First-principles data

| crystal | symmetry | case | theory | result | measured |
|---|---|---|---|---|---|
| lithium lanthanum germanide (Li4LaGe2) | R-3m, No. 166 | - | r2SCAN+rVV10 | total magnetic moment per atom 0.00 Bohr magnetons per atom | - |
| potassium manganese selenide (K2MnSe2) | Ibam, No. 72 | - | DFT-HSE06 | formation energy per atom -1.27 eV/atom | - |
| NaOH | C2/c | - | DFT-PBE | incompressibility 16 GPa | - |
| vanadium beryllium phosphide (V2BeP) | Pmn21, No. 31 | - | DFT-r2SCAN | mass density 5.22 g/cc; energy relative to competing phases 21 meV atom⁻¹; energy of cohesion 4.80 eV/atom; DOS at the Fermi level 0.62 per eV per atom | - |
| protactinium zirconium sulfide (Pa3ZrS4) | Pm-3m, No. 221 | - | DFT-r2SCAN | cell volume per atom 20.1 Å^3/atom | - |
| antifluorite K2PdCl6 | - | - | DFT-HSE06 | computed energy gap 2.15 eV | - |
| CsCoCl4 | I41/a | - | r2SCAN+U+rVV10 | total magnetic moment per atom 0.00 Bohr magnetons per atom | - |
| rhenium germanide (ReGe2) | C2/m, No. 12 | - | DFT-r2SCAN | computed energy gap 0.00 eV | - |
| Be3As2 | I-42d | - | r2SCAN, harmonic | min ω_opt(Γ) (r2SCAN, < 0 if imaginary) 102 1/cm; highest Γ-point phonon frequency without LO-TO splitting (r2SCAN) 600 1/cm; r2SCAN minimum phonon frequency ω_min over cell-doubling modes (< 0 if imaginary) 70 1/cm; r2SCAN most negative phonon frequency (0 if no imaginary modes) 0 1/cm; phonon cutoff frequency from r2SCAN 604 1/cm; mode-averaged phonon frequency ω_avg from the r2SCAN meta-GGA 314 1/cm | - |
| cesium potassium chromium chloride (Cs2KCrCl6) | Fm-3m, No. 225 | - | DFT-r2SCAN | magnetisation μ_0M computed with the r²SCAN functional 0.00 T | - |
| lithium nickel iridium oxide (LiNiIrO4) | Imma, No. 74 | element: Li | r2SCAN+U | binding energy averaged over all Li atoms in the crystal 4.74 eV/atom; V_avg for 100% Li extraction 4.74 V; Li-induced volumetric strain with respect to the empty framework 0.6 %; E_hull of the fully Li-depleted phase (that phase excluded from the hull) 248 meV atom⁻¹ | - |
| copper bromide (CuBr) | P63/mmc, No. 194 | - | DFT-r2SCAN | incompressibility 36 GPa | CuBr (F-43m): bulk modulus = 36.6 GPa (powder, high-pressure neutron diffraction) |
| cesium cobalt chloride (CsCoCl3) | P63/mmc, No. 194 | - | DFT-r2SCAN | cell volume per atom 27.3 Å^3/atom | volume = 27.09 Å³/atom (diffraction) |
| double perovskite Ba2LuNbO6 | - | gap: HSE06 | the Bethe-Salpeter equation (on r2SCAN's bands, from HSE06's gap) | first bright exciton energy (based on the HSE06 gap) 4.01 eV | - |
| rubidium gallium molybdenum oxide (RbGaMo2O8) | P-3, No. 147 | - | DFT-r2SCAN | computed energy gap 4.36 eV | - |
| manganese chromium fluoride (MnCrF6) | I4/mmm, No. 139 | - | DFT-HSE06 | computed energy gap 3.06 eV | - |
| Co2Sb3As3 | R-3, No. 148 | - | DFT-PBE | computed energy gap 0.00 eV | - |
| Rh2Ga | I4/mmm | - | DFT-PBE | total magnetic moment per atom 0.00 Bohr magnetons per atom | - |
| NaCuCl3 | Pnma | - | DFT-r2SCAN | cell volume per atom 21.0 Å^3/atom | - |
| thallium silver sulfide (TlAg3S2) | P-3m1, No. 164 | - | HSEsol | computed minimum direct energy gap 2.12 eV; mass density 6.54 g/cc; energy relative to competing phases 59 meV atom⁻¹ | - |
| aluminum molybdenum selenide (AlMo3Se3) | P63/m, No. 176 | - | DFT-r2SCAN | total magnetic moment per atom 0.00 Bohr magnetons per atom | - |
| Fr2MnTeO6 | P-3m1 | - | r2SCAN+U | formation energy per atom -1.63 eV/atom | - |
| cesium manganese chloride (Cs2MnCl6) | Fm-3m, No. 225 | - | r2SCAN+U | mass density 3.24 g/cc; energy relative to competing phases -45 meV atom⁻¹ | - |
| lanthanum ruthenium boride (LaRuB) | P4/nmm, No. 129 | - | DFT-PBE | formation energy per atom -0.35 eV/atom | - |
| Rb2Ni5Se5 | Pmmm | - | DFT-r2SCAN | formation energy per atom -0.48 eV/atom | - |
| U2BN | R-3m, No. 166 | - | DFT-PBE | cell volume per atom 13.7 Å^3/atom | - |
| lithium zinc antimonide (LiZnSb) | F-43m, No. 216 | - | r2SCAN+rVV10 | incompressibility 53 GPa | - |
| zinc indium sulfide (ZnIn2S4) | C2/c, No. 15 | - | DFT-PBE | mass density 3.78 g/cc; energy relative to competing phases 46 meV atom⁻¹; energy of cohesion 3.16 eV/atom | ZnIn2S4 (layered hexagonal): density = 4.38 g/cm³ |
| MnSe | Cm | - | DFT-HSE06 | computed minimum direct energy gap 2.63 eV | MnSe (F-43m): band gap = 3.4 eV (film) |
| SrSiF6 | P42/mcm, No. 132 | - | DFT-r2SCAN | cell volume per atom 12.5 Å^3/atom | - |
| lanthanum ruthenium phosphide (LaRu2P2) | I4/mmm, No. 139 | - | r2SCAN+rVV10 | computed energy gap 0.00 eV | band gap = 0 eV (a metal, no gap) |
| Lu2ZrO3F4 | Cm, No. 8 | - | DFT-r2SCAN | total magnetic moment per atom 0.00 Bohr magnetons per atom | - |